DFT results

Q: What does r2SCAN give for Mo9Ta2 (space group C2/m, No. 12) (+0.75% shear strain between [001] and [010])?
A: The calculated band gap is 0.0 eV.

Task: estimate the MS2 result for lithium aluminate (LiAlO2) (space group Cm, No. 8).
Answer: calculated band gap 4.0 eV

Task: estimate the DD-r2SCANH result for alpha-Si3N4 (space group P31c).
Answer: calculated band gap 7.2 eV
When Si3N4 (P31c) is measured, the optical gap is 5.6 eV (powder, diffuse reflectance edge).

Task: estimate the HSE06 result for MoTi3HfS10 (space group P3m1, No. 156).
Answer: calculated band gap 0.0 eV

Q: What does r2SCAN give for In2Ti3 (space group R-3m, No. 166)?
A: The calculated band gap is 0.0 eV.

Task: estimate the r2SCAN+D3(BJ) result for γ-selenium dioxide (+1.8% shear strain between [001] and [100]).
Answer: calculated band gap 4.0 eV

Task: estimate the HSE06 result for Nb (space group Im-3m) (+1.6% biaxial strain in the (110) plane, other dimensions held).
Answer: calculated band gap 0.0 eV
In experiments on unstrained Nb (Im-3m), the band gap is 0 eV (a metal, no gap).

Q: What does LAK give for Al5Ni2Ru3 (space group P2/m, No. 10) (-0.75% biaxial strain in the (001) plane)?
A: The calculated band gap is 0.0 eV.

Q: What does vdW-DF-C09 give for CoNi2Ge (space group P4/mmm) (on the lattice of CoNi2Sn)?
A: The calculated band gap is 0.0 eV.

Q: What does HSE06 give for NiWO4 (space group P2/c) (+2% biaxial strain in the (010) plane)?
A: The calculated band gap is 3.4 eV.
Experimentally, NiWO4 (P2/c) has an optical gap of 3.0 eV (from a Tauc plot that assumes an indirect gap, at room temperature, by optical absorption, on a platelet of compacted powder).

Q: What does HSE06 give for magnesium gallium selenide (MgGa2Se4) (space group P-42m, No. 111) (on the lattice of MgIn2Se4)?
A: The calculated band gap is 1.7 eV.
As measured, unstrained MgGa2Se4 (defect chalcopyrite-like, tetragonal, I-4) has a band gap of 2.96 eV (powder, 300 K, UV-Vis-NIR diffuse reflectance).

Q: What does HSE06 give for C4Si (space group R3m, No. 160)?
A: The calculated band gap is 2.4 eV.